Mn3Cr2Si3O12 (Ia-3d)
functional: r2SCAN+U
K0: 169 GPa

LaYCu₂Te₄ (C2/m)
functional: GGA-PBEsol
calculated density: 6.60 g/cm³
D(EF): 0.12 per eV per atom

SrMoO4 (P-4)
functional: PBEsol, quasi-harmonic to first order
average linear thermal expansion coefficient at 300 K (PBEsol): 14.4 ppm/°C
linear thermal expansivity α averaged from 300 K to 1000 K using the PBEsol functional: 15.4 ppm/°C
GGA-PBEsol mean Grüneisen coefficient at 300 K: 1.25
experiment: SrMoO4 (I41/a): linear thermal expansion coefficient 11.5 10⁻⁶/K (powder, 298 to 1273 K, high-temperature X-ray diffraction), Grüneisen parameter 1.034 (Hill average from single-crystal elastic constants, ultrasonic pulse)

KMn₂(CN₂)N (P4/mmm)
functional: r²SCAN
formation energy from the elements: -0.31 eV/atom

Hg₂SnSe₄ (I4̄), temperature: 300
functional: Boltzmann equation in PET-MAD, on a structure that the potential relaxed and DFT didn't
wave-like tunneling fraction of κL at 300 K from the Boltzmann transport equation with a machine learning potential: 9 %
proportion of heat-carrying phonon scattering due to 4-phonon interactions at 300 K (Peierls-Boltzmann equation, machine-learning force field): 26 %
MFP below which phonons contribute 50% of κ_lat at 300 K (ML potential, BTE): 45.0 nm

Na₂V₃O₆ (Cm)
functional: r²SCAN
average volume per atom: 11.2 Å3/atom

α-Li₂O
functional: HSE
calculated band-gap energy: 6.65 eV
experiment: band gap 8.0 eV (single crystal)

Sr₂Fe₂O₅ (P4/mmm)
functional: r2SCAN+U
calculated density: 5.20 g/cm³

Al₂Si₃O₈(OH)₂·H₂O (P1)
functional: r2SCAN+rVV10
average volume per atom: 9.9 Å3/atom

Cs₃Y₇Se₁₂ (Pnnm)
functional: HSE
calculated band-gap energy: 2.27 eV

Na₃Al₅P₆ (P31m)
functional: HSE
calculated lowest direct bandgap: 2.62 eV

KNb₃O₈ (Cmcm), compare: mixture
functional: DFT-LDA
V0 (LDA): 14.37 Å3/atom
formation energy in the local density approximation: -2.911 eV/atom
experiment: volume 14.91 Å³/atom (diffraction)